Computed values

r2SCAN+rVV10 predicts that sodium tetrabromogallate (NaGaBr₄) in P2₁2₁2₁, orthorhombic has a calculated VBM–CBM gap of 3.9 eV.
GGA-PBE predicts that La₂Cu₂Ag in I4/mmm, tetragonal has a density of 7.18 g/cm³, a cohesive energy Ec of 3.65 eV per atom and a N(EF) of 1.05 per eV per atom.
VASP (PBEsol with hybrid band edges) predicts that BP:Be ([Be] = 10^16.3 cm⁻³, growth temperature 900 °C, anion share 0.5) has a log₁₀ of the hole density in cm⁻³ of 16.28, a solid solubility as log10(atoms/cm³) of 18.31 and a supersaturation of the dopant of -0.760 eV.
r²SCAN gives CaIn in Pm-3m a net magnetic moment μ of 0.0 Bohr magnetons per atom.
r²SCAN predicts that ScCoGa₅ in P4/mmm, tetragonal has a net magnetic moment μ of 0.0 Bohr magnetons per atom.
GGA-PBE predicts that ThNi in Cmcm has an atomic volume of 22 A^3/atom. When ThNi (Pnma) is measured, the volume is 21.84 Å³/atom (diffraction).
VASP (PBEsol with hybrid band edges) predicts that magnesium-doped GaN with a dopant concentration of 10^15.2 cm⁻³, annealed at 850 °C after growth at 950 °C, an anion share of 1 and a hydrogen partial pressure of 10^0 bar (remark: hydrogen from H2 or its compound with the anion, whichever gives it the lower chemical potential) has an acceptor level EA of 0.529 eV.
GGA-PBE gives the B2 ScIr (110) surface an E_vac − EF of 4.1 eV.
optB86b-vdW predicts that CuCdI₃ in P3̄m1, trigonal has a net magnetic moment μ of 0.0 Bohr magnetons per atom.
r²SCAN gives β-GaAlO₃ an ionisation energy of a hydrogen-like donor of 67.98 meV, a donor Bohr radius of 11.1 Å and an effective static dielectric constant seen by a point charge of 9.5.
Our DFT code (PBEsol) predicts that SiC: 4H-SiC with 3 C added and 1 Si removed, structure 88b1b9 has an energy change from the start of -3.30 eV.
r2SCAN+rVV10 gives rock-salt VH in Fm-3m an atomic volume of 7 A^3/atom.
r²SCAN predicts that Lu3Y2Pt2Sn in I-42m has a net magnetic moment μ of 0.0 Bohr magnetons per atom.
r²SCAN gives BaCu₅S₄ in Cm, monoclinic an atomic volume of 18 A^3/atom.
r²SCAN gives Ca₅Pt₂Sn in I4/mcm, tetragonal an E_f of -0.9 eV per atom.
r2SCAN-D4 geometry with van der Waals radii predicts that [Mg(pz)2(TiF₆)] (pz = pyrazine) has a free diameter of the channel bottleneck of 3.53 Å.
r²SCAN predicts that NiGa in P6/mmm has a net magnetic moment μ of 0.0 Bohr magnetons per atom.
r²SCAN predicts that Pt₂SnSb in P6̄m2, hexagonal has an E_f of -0.5 eV per atom.
r²SCAN gives rock-salt AgBr in Fm-3m a shear modulus G of 10 GPa and an elastic modulus (E) of 28 GPa. Experimentally, it has a shear modulus of 8.8 GPa and a Young's modulus of 24.7 GPa.
r2SCAN+rVV10, averaged at 300 K gives NaSbClF₅ in P1, triclinic an avg. mh* of 12.09 m_e.
Our DFT code (PBEsol) gives Si: silicon with 1 As, 1 F and 2 H added, and 2 Si removed, structure 132d6e an energy change from the start of -0.37 eV.
r²SCAN predicts that ZrGeSi in Cmcm, orthorhombic (non-spin-polarized) has an E_f of -0.6 eV per atom.
r²SCAN predicts that the marcasite-type osmium dinitride (101) surface has an E_surf of 1.6 J/m2.
r²SCAN gives KTl₃UO₅ in P2₁/m, monoclinic a density of 8.21 g/cm³, a ΔE vs. competing phases of 29 meV/atom and a cohesive energy Ec of 4.66 eV per atom.